Q: What does r2SCAN meta-GGA give for trigonal Ca6Bi3Br2Cl [#157]?
A: The computed bandgap energy is 1.46 eV.

Task: estimate the RPBE result for orthorhombic intermetallic Cu5NiSn2 [#38] (under 5 GPa).
Answer: computed bandgap energy 0.00 eV

Experimentally, ZnS (sphalerite, F-43m) at ambient pressure has a band gap of 3.6 eV (at Γ).
Q: What does GW (G0W0@PBEsol) give for zinc-blende ZnS (under 3 GPa)?
A: The computed bandgap energy is 3.27 eV.

Task: estimate the HSE06@PBE result for orthorhombic ordered In0.5Al0.5P0.5As0.5 [#25] (under 1.5 GPa).
Answer: computed bandgap energy 1.73 eV

Experimentally, GaAlO3 (alloy, R-3c) has a band gap of 6.45 eV (film, XPS energy-loss onset).
Task: estimate the vdW-DF-cx result for monoclinic GaAlO3.
Answer: computed bandgap energy 2.91 eV

Task: estimate the GW (G0W0@PBE) result for AlTaO4 [C2/m] (-3.6% biaxial strain in the (001) plane).
Answer: computed bandgap energy 6.27 eV

Task: estimate the B3LYP result for orthorhombic LaTiNO2 [#51].
Answer: computed bandgap energy 2.21 eV

Q: What does WC give for cubic intermetallic Ni2AgSn [#216]?
A: The computed bandgap energy is 0.00 eV.

Measurements on unstrained MgSiO3 (enstatite, Pbca) find a band gap of 8.8 eV (300 K, normal-incidence specular reflectance).
Q: What does HSE06@PBE give for orthorhombic magnesium metasilicate (MgSiO3) [#60] (biaxial ε∥ = -4.5%, (010) plane)?
A: The computed bandgap energy is 6.85 eV.

Q: What does DFT (PBE) give for tetragonal aluminum scandium gallium nitride AlScGaN3 [#107]?
A: The computed bandgap energy is 0.81 eV.

Task: estimate the HSE06@PBE result for orthorhombic lead tin tantalum oxide Pb4Sn2Ta2O13 [#44].
Answer: computed bandgap energy 2.48 eV

Q: What does PBE0@PBE give for rhombohedral ordered Mg0.5Cd0.5Si0.5Ge0.5O3 [#146]?
A: The computed bandgap energy is 5.27 eV.

Q: What does HSEsol give for monoclinic LuScSi2O7 [#5]?
A: The computed bandgap energy is 6.48 eV.

Q: What does r2SCAN meta-GGA give for Ba3Ti2SnO9 [P4/mmm]?
A: The computed bandgap energy is 2.14 eV.

Task: estimate the GFN1-xTB (tight binding) result for a nanosheet of Nb3S4Se2.
Answer: computed bandgap energy 0.00 eV

Q: What does PBE+D3(BJ) give for rhombohedral MnBi2Se2Te2 [#160] (biaxial ε∥ = -1%, (0001) plane)?
A: The computed bandgap energy is 0.48 eV.

Task: estimate the HSE06@PBE result for monoclinic ordered Sn0.5Ge0.5O [#8].
Answer: computed bandgap energy 2.33 eV

Q: What does HSE06 hybrid DFT give for monoclinic lead zirconium titanium oxide Pb3ZrTi2O9 [#6] (uniaxial ε_[010] = -1.5%, ε⊥ = 0)?
A: The computed bandgap energy is 3.31 eV.

Q: What does DFT (PBEsol) give for trigonal In4N3Sb [#156]?
A: The computed bandgap energy is 0.00 eV.

Q: What does WC give for cubic intermetallic IrAl [#221] (with the lattice vectors of CoAl)?
A: The computed bandgap energy is 0.00 eV.

Task: estimate the GW (G0W0@PBE) result for MgCd2SeTe2 [P3m1] (-2.4% uniaxial strain along [1-100]).
Answer: computed bandgap energy 1.53 eV

Experiment gives unstrained YPO4 (I41/amd) an optical gap of 8.55 eV (powder, 7 K, exciton peak in VUV luminescence excitation spectrum).
Q: What does DFT (PBEsol) give for xenotime yttrium phosphate [#141] (under +4.5% shear between [100] and [001])?
A: The computed bandgap energy is 5.93 eV.

Q: What does HSE06 hybrid DFT give for hexagonal ordered Ge0.75Si0.25 [#187]?
A: The computed bandgap energy is 0.74 eV.

Q: What does HSE06 hybrid DFT give for tetragonal stannous fluoride (SnF2) [#92]?
A: The computed bandgap energy is 4.28 eV.

Q: What does HSE06@PBE give for cubic cesium calcium hydride (CsCaH3) [#221] (biaxial ε∥ = +1%, (111) plane)?
A: The computed bandgap energy is 4.22 eV.

Q: What does PBE0 give for trigonal Ge2Si [#156]?
A: The computed bandgap energy is 1.47 eV.

Experimentally, Ga1.5Al0.5O3 (alloy, monoclinic beta, C2/m) has a band gap of 5.15 eV (film, XPS energy loss onset).
Task: estimate the SCAN result for monoclinic ordered Ga1.5Al0.5O3 [#8] (under 8 GPa).
Answer: computed bandgap energy 3.43 eV

Task: estimate the PBE+D3(BJ) result for monoclinic silver copper iodide AgCu5I6 [#6] (uniaxial [010] strain of +1.5%).
Answer: computed bandgap energy 1.00 eV

Q: What does r2SCAN meta-GGA give for spinel LiTi2O4 [Fd-3m] (+4.5% biaxial strain in the (001) plane)?
A: The computed bandgap energy is 0.00 eV.

Task: estimate the DFT (PBEsol) result for trigonal ordered In0.5Al0.5Sb [#156] (uniaxial [11-20] strain of +0.75%).
Answer: computed bandgap energy 0.37 eV

As measured, unstrained Sn2Ga2S5 (orthorhombic) has a band gap of 2.14 eV.
Q: What does rev-vdW-DF2 give for trigonal tin gallium sulfide Sn2Ga2S5 [#164] (with the lattice vectors of Ge2Ga2S5)?
A: The computed bandgap energy is 0.00 eV.

Task: estimate the B3LYP result for LuNbO4 [P-4m2].
Answer: computed bandgap energy 3.28 eV